Mo$_3$OsPt$_2$ (space group No. 51) was studied in r²SCAN, where its volume equals 15.0 Å^3/atom.
Within r²SCAN+rVV10, Zn$_2$InGaAs$_2$Te$_2$ (space group No. 6) is found to have a volume of 26.6 Å^3/atom.
CsKIn$_2$F$_6$ (space group No. 11) was studied in r²SCAN+rVV10, where its volume equals 19.4 Å^3/atom.
In$_2$GaAlN$_4$ (space group No. 82) was studied in r²SCAN, where its volume equals 13.0 Å^3/atom.
Within r²SCANh, La8Ga16O35S (space group Cm) is found to have a volume of 13.2 Å^3/atom.
Within r²SCAN+rVV10, CdTe (space group No. 223) is found to have a volume of 43.3 Å^3/atom. As measured, CdTe (F-43m) has a volume of 34.01 Å³/atom (diffraction).
Within r²SCAN+rVV10, La$_2$Sb (space group No. 139) is found to have a volume of 31.0 Å^3/atom.
Within r²SCAN, LiW$_3$O$_9$F (space group No. 9) is found to have a volume of 12.7 Å^3/atom.
TlSb3(N3)12 (space group P1) was studied in r²SCAN+rVV10, where its volume equals 13.6 Å^3/atom.
Hf$_3$Tl$_2$C$_2$ (space group No. 164) was studied in r²SCAN, where its volume equals 17.7 Å^3/atom.
In$_2$Ti$_4$N$_3$ (space group No. 166) was studied in r²SCAN, where its volume equals 13.2 Å^3/atom.
Within BEEF-vdW, Ca$_6$Mg$_{23}$ (space group No. 225) is found to have a volume of 27.0 Å^3/atom.
Within r²SCAN+rVV10, NaScTe$_2$ (space group No. 166) is found to have a volume of 28.4 Å^3/atom.
Within r²SCAN, NiPt2Al3 (space group P-3m1) is found to have a volume of 13.6 Å^3/atom.
Be$_{13}$C$_5$N$_2$ (space group No. 119) was studied in r²SCAN, where its volume equals 6.8 Å^3/atom.
Na$_4$Pt$_3$Bi$_2$ (space group No. 189) was studied in r²SCAN, where its volume equals 22.7 Å^3/atom.
ZrPtSi (space group No. 216) was studied in r²SCAN, where its volume equals 19.0 Å^3/atom. In the lab, ZrPtSi (Pnma) shows a volume of 16.17 Å³/atom (295 K, diffraction).
LiCuGa$_2$S$_4$ (space group No. 121) was studied in r²SCAN, where its volume equals 19.0 Å^3/atom.
Within r²SCAN, LiBiSe2 (space group R-3m) is found to have a volume of 24.3 Å^3/atom.
Within r²SCAN+rVV10, CuBTe$_2$ (space group No. 122) is found to have a volume of 21.4 Å^3/atom.
MgCd2ZnO4 (space group Imma) was studied in r²SCAN, where its volume equals 11.3 Å^3/atom.
NaLa$_2$Zr$_2$Ta$_3$S$_{10}$ (space group No. 38) was studied in r²SCAN, where its volume equals 20.6 Å^3/atom.
Within r²SCAN+rVV10, Sc2HfGe4Se9 (space group P-1) is found to have a volume of 24.0 Å^3/atom.
LiInTe (space group No. 129) was studied in r²SCAN+rVV10, where its volume equals 27.1 Å^3/atom.
Within r²SCAN+rVV10, LiZnI$_3$ (space group No. 1) is found to have a volume of 34.7 Å^3/atom.
Within r²SCAN, Y2AcSeS3 (space group Cmcm) is found to have a volume of 25.5 Å^3/atom.
Within r²SCAN+rVV10, GaAlAs2O8 (space group P-1) is found to have a volume of 9.0 Å^3/atom.
Ba$_2$AgTaO$_5$ (space group No. 65) was studied in r²SCAN, where its volume equals 16.2 Å^3/atom.
Within HSE06+D3, GeSi$_2$C$_3$ (space group No. 36) is found to have a volume of 10.6 Å^3/atom.
Within r²SCAN, Ag$_3$CuS$_3$ (space group No. 11) is found to have a volume of 24.1 Å^3/atom.
IrNb3Mo2Te8 (space group P1) was studied in r²SCAN+rVV10, where its volume equals 26.2 Å^3/atom.
LiMg15Al2Te18 (space group P-1) was studied in r²SCAN, where its volume equals 33.8 Å^3/atom.